Formula & Space group & experiment & Functional & Result \\
\hline
SiO2 & P6222 & SiO2 (P42/mnm): optical gap 8.75 eV (single crystal, 290 K, optical absorption threshold) & PBE & calculated minimum direct energy gap 5.642 eV \\
chalcopyrite ZnSiAs2 & - & - & PET-OMAD-S (machine-learned potential) & volume 21 Å³/atom \\